Calculated properties

When CdZn3O4 [Cm] is calculated with DFT-r2SCAN, the formation enthalpy is -1.51 eV per atom.
We ran DFT-PBEsol on InBSb2 [P-4m2] and found that its lowest Γ-point phonon frequency excluding acoustic modes (imaginary reported as negative) is 37.71 cm⁻¹.
When SiSn [Fm-3m] is calculated with r²SCAN+rVV10 (remark: doubtful: it includes the strain energy of another functional's geometry), the formation enthalpy is 0.40 eV per atom.
When unstrained CaMgC2O6 (dolomite, R-3) is measured, the refractive index is 1.62 (single value for birefringent mineral) and the size of the birefringence is 0.18 (single crystal). When dolomite CaMgC2O6 [R-3] (-3.6% biaxial strain in the (0001) plane) is calculated with DFT-PBEsol, the lowest Γ-point phonon frequency excluding acoustic modes (imaginary reported as negative) is 112.8 cm⁻¹, the average high-frequency dielectric constant is 2.820, the n_avg (long-wavelength limit, mean over directions) is 1.679 and the extraordinary minus ordinary refractive index is -0.167.
When unstrained SnO2 (P42/mnm) is measured, the volume is 11.91 Å³/atom (diffraction). When pyrite-type SnO2 [Pa-3] (-1% biaxial strain in the (111) plane) is calculated with rigid-ion Morse (force field), the atomic volume is 11.0 Å3/atom.
We ran PET-OMat-S (machine-learned potential) on NbRuRhCo [Pmmm] (biaxial ε_∥ = +4.5%, (001) plane) and found that its ΔE vs. the undeformed cell is 57.49 meV atom⁻¹ and its mean in-plane stress σ_∥ (positive = tensile) is 13.62 GPa.
We ran PET-OMat-S (machine-learned potential) on Hf3ZrN4 [C2/m] (-2% [001] uniaxial strain) and found that its ΔE vs. the undeformed cell is 4.606 meV atom⁻¹ and its uniaxial stress (+ tensile, − compressive) is -6.276 GPa.
When La2FeAlO6 [P4/mmm] is calculated with vdW-DF-cx (remark: doubtful: it includes the strain energy of another functional's geometry), the formation enthalpy is -3.06 eV per atom.